Sr3Sc2O6 [I4/mmm], strained +2.25% in shear between [100] and [001] | rigid-ion Morse (force field) | strain-induced change in total energy 0.810 meV per atom | shear stress 0.745 GPa
LaLi2Au3 [P4/mmm] | MS-B86bl | atomic volume 18.8 Å3/atom
Zr3RuZn2 [I4/mmm], I4/mmm order with 56% unlike pairs | SG4 (remark: doubtful: it includes the strain energy of another functional's geometry) | E_form -0.36 eV per atom
stannite Cu2CdGeSe4 | SOGGA | E_form -0.29 eV per atom
NaZnAsO4 [I-4] | SevenNet-0 (machine-learned potential) | bulk modulus B 37 GPa
Fe6GaCd [P4/mmm], in the unit cell of Fe6GaIn | LAK | average DOS within approximately ±0.2 eV of the Fermi level 0.728 states/eV per atom | spin polarisation near the Fermi level -55.94 % | max. atomic spin moment ms 2.887 μB
SiH3F [P21/c], strained +2.25% in shear between [001] and [010] | r²SCAN+D4 | strain-induced change in total energy 0.058 meV per atom | shear stress 0.052 GPa
FeCo3Pd [Imm2] | MACE-MPA-0 (machine-learned potential) | polycrystalline shear modulus in the Voigt-Reuss-Hill approximation 64.66 GPa | Young's modulus E in the Hill approximation 170.9 GPa | Poisson's ratio from the Hill-averaged bulk and shear moduli 0.321 | longitudinal wave velocity of the polycrystalline aggregate 5.161 km s⁻¹ | vt (polycrystal) 2.649 km s⁻¹ | θD from elastic constants 383.5 K
CuNbO3 [C2/m] | AM05 | theoretical min. direct gap 1.316 eV [experiment: smallest direct gap 2.09 eV (powder, diffuse reflectance)]
VGaF3 [Pm-3m], +1% biaxial strain in the (001) plane | SevenNet-0 (machine-learned potential) | atomic volume 15.1 Å3/atom
Pb6S5Se [C2/m] | mBEEF | theoretical min. direct gap 0.836 eV
W3Se3S2Te [Cm], +6.75% shear strain between [100] and [010] | r²SCAN+rVV10 | onset energy of strong light absorption (abs. coeff. 10/μm) 1.895 eV | 589 nm reflectivity 39.83 % | n at 589 nm 4.318 | extinction coefficient at 589 nm 0.652 | n at 193 nm 2.133 | extinction coefficient at 193 nm 2.311
LaRh2Ga2 [P4/nmm] | DFT-r2SCAN | E_form -0.89 eV per atom
Pu2Co [P-62m], +1.2% biaxial strain in the (0001) plane | DFT-PBEsol | net spin moment 3.47 Bohr magnetons per atom
MgY2Pd3 [P4/mmm] | OFR2 | atomic volume 19.2 Å3/atom
TiSnS2Se2 [C2/m] | PBEsol+DMFT | largest local d moment surviving at long times in the paramagnet 0.035 μB | maximum equal-time d-shell moment 1.431 μB | effective mass enhancement 1.027
In2Al5P3As4 [R3m] | PET-OMat-S (machine-learned potential) | E_form -0.42 eV per atom
HfZr2S3Se3 [R3], -1.5% uniaxial strain along [11-20] | rev-vdW-DF2 (remark: doubtful) | electron effective mass 0.48 m0
BaBi2O6 [P-31m] | DFT-PBEsol | minimum optical phonon frequency ω_min at the Γ point (imaginary modes negative) 84.84 cm⁻¹
Hf2RuAl3 [P63/mmc] | HSEsol | average DOS within approximately ±0.4 eV of the Fermi level 0.532 states/eV per atom
C4H8N10O8 [P-1] | r²SCAN+D3(BJ) (remark: doubtful) | directional harmonic mean hole mass ⟨1/mh*⟩⁻¹ 6.781 m0
A15 V3Ga [Pm-3n], antiferromagnetic order between adjacent (111) planes | DFT-r2SCAN (remark: doubtful) | net spin moment 0.00 Bohr magnetons per atom
FeRuAu2O8 [I-4] | PBEsol+DMFT | theoretical band gap 0.00 eV
CdSb2 [I4122] | MS-B86bl | atomic volume 31.7 Å3/atom
Pd5AuBi4 [Immm], at 2 gigapascals | BEEF-vdW | atomic volume 22.0 Å3/atom
Hf2TiSe4Te2 [C2/m] | DFT (LDA) (remark: doubtful: it includes the strain energy of another functional's geometry) | E_form -1.06 eV per atom
KAgC2N2 [R-3m] | WC (remark: doubtful: it includes the strain energy of another functional's geometry) | E_form 0.06 eV per atom [experiment: KAgC2N2 (P-31c): formation enthalpy -16.3 kJ/mol (298.15 K)]
Ag4TeO4S [P213] | mBJ | theoretical min. direct gap 1.786 eV
As2SSe2 [R-3m] | TM (remark: doubtful) | directional harmonic mean hole mass ⟨1/mh*⟩⁻¹ 0.372 m0
Sc5RuPd4 [P4/mmm] | r²SCAN+rVV10 | average DOS within approximately ±0.2 eV of the Fermi level 0.478 states/eV per atom
MgCd3Te4 [Pmm2] | vdW-DF-C09 (remark: doubtful: it includes the strain energy of another functional's geometry) | energy relative to the I-42m ordering -0.383 meV per atom
Ga3AlSbAs3 [P3m1] | DFT-PBEsol (remark: without LO-TO splitting) | highest phonon wavenumber at q = 0 (without LO–TO splitting) 352 cm⁻¹